First-principles data

HSEsol gives rock-salt AgBr a mean atomic volume of 23.3 Å³ per atom. In experiments on AgBr (Fm-3m), the volume is 24.07 Å³/atom (diffraction).

r2SCAN+rVV10 gives tetragonal BaCr2Bi2 [I4/mmm, tetragonal] a mean atomic volume of 28.5 Å³ per atom.

r²SCAN gives monoclinic RbSnTaO5 [P21/m, monoclinic] a magnetization M of 0.00 μ_B/atom.

r²SCAN gives Li2Mn3Sb2O12 [R-3] (remark: the magnetic order is undecided) a maximum on-site magnetic moment of 2.67 μ_B, a μ_0M of 0.48 T and a lowest energy among non-FM spin configurations, referenced to FM of 0.0 meV per magnetic atom.

r2SCAN+rVV10 gives rhombohedral CaPb4Te5 [R-3m, rhombohedral] a mass per unit volume of 7.36 g/cm3.

r2SCAN+U predicts that triclinic Li2V(PO4)F2 [P1, triclinic] has a mean atomic volume of 9.7 Å³ per atom.

r²SCAN gives monoclinic ordered LiMg0.8Hg0.2 [P2/m, monoclinic] a magnetization M of 0.00 μ_B/atom.

r²SCAN predicts that triclinic LuBiO4 [P-1, triclinic] has a rigidity modulus of 52.6 GPa and an elastic modulus (E) of 136 GPa.